Computed values

Within DFT-r2SCAN, tetragonal La₁₆MnPd₃₁B₃₂C₁₆ (No. 121) (non-spin-polarized) is found to have a computed electronic band gap of 0.00 eV.

tetragonal SrCu₂GeS₄ (No. 121) was studied in DD-r2SCANH with spin-orbit coupling, where its computed electronic band gap equals 2.10 eV. Measurements on SrCu2GeS4 (trigonal) find a band gap of 2.8 eV.

Within DFT-r2SCAN, monoclinic Zr₂Fe₇ (No. 12) is found to have a computed electronic band gap of 0.00 eV.

Cr7TiO12 (P1) was studied in DFT-r2SCAN, where its computed electronic band gap equals 0.23 eV.

rhombohedral NaRhSe₂ (No. 166) was studied in DFT-HSE06, where its computed electronic band gap equals 1.63 eV.

trigonal YGaTeO₆ (No. 163) was studied in DFT-HSE06, where its computed electronic band gap equals 5.32 eV.

Within r2SCANh, Sc7Al24SbN32 (Cm) (no spin) is found to have a computed electronic band gap of 1.71 eV.

rhombohedral Li₂TiBr₆ (No. 148) was studied in HSE06+D3, where its computed electronic band gap equals 2.57 eV.

Within DFT-HSE06, α-iron(III) oxide (No. 167) is found to have a computed electronic band gap of 3.42 eV. Experimentally, it has a band gap of 2.2 eV (hematite, direct).

Within DFT-HSE06, tetragonal ordered MgTe₀.₇₅Se₀.₂₅ (No. 115) is found to have a computed electronic band gap of 3.06 eV.

orthorhombic NaTl₃S₂ (No. 26) was studied in DFT-HSE06, where its computed electronic band gap equals 1.06 eV.

TbNi2P2 (I4/mmm) was studied in DFT-r2SCAN (remark: 4f levels left out), where its computed electronic band gap equals 0.00 eV.

Within r2SCANh, Ag40PbSi7O32 (Cm) is found to have a computed electronic band gap of 1.33 eV.

triclinic La₈HoSc₇O₂₄ (No. 2) (non-spin-polarized) was studied in DFT-HSE06 (remark: 4f levels left out), where its computed electronic band gap equals 5.89 eV.

Within GW (G0W0 from r2SCAN), CsNiCl3-type cesium cadmium bromide (start: r²SCAN) is found to have a computed electronic band gap of 5.19 eV. Experiment gives it an optical gap of 4.1 eV (experimental value quoted from earlier work).

Within DFT-HSE06, rhombohedral MnTi₃V₈O₂₈ (No. 148) is found to have a computed electronic band gap of 3.26 eV.

wulfenite (lead molybdate) was studied in DFT-HSE06, where its computed electronic band gap equals 3.74 eV.

triclinic Li₂C₂N₈·2H₂O (No. 2) was studied in DD-r2SCANH, where its computed electronic band gap equals 7.58 eV.

Within DFT-r2SCAN, ZrRh31 (Pm-3m) (no spin) is found to have a computed electronic band gap of 0.00 eV.

tetragonal ordered InAs₀.₇₅P₀.₂₅ (No. 121) was studied in DFT-HSE06, where its computed electronic band gap equals 0.67 eV.

Within DFT-HSE06, monoclinic CaTe₃O₈ (No. 15) is found to have a computed electronic band gap of 3.90 eV.

monoclinic ZnBeSi₂N₄ (No. 7) was studied in DD-RSH-CAM with spin-orbit coupling, where its computed electronic band gap equals 6.81 eV.

orthorhombic Cs₂MgTe₂ (No. 72) (start: r²SCAN) was studied in GW (G0W0 from r2SCAN), where its computed electronic band gap equals 4.00 eV.

Within DFT-r2SCAN, orthorhombic TiAs₄O₁₂ (No. 60) is found to have a computed electronic band gap of 3.25 eV.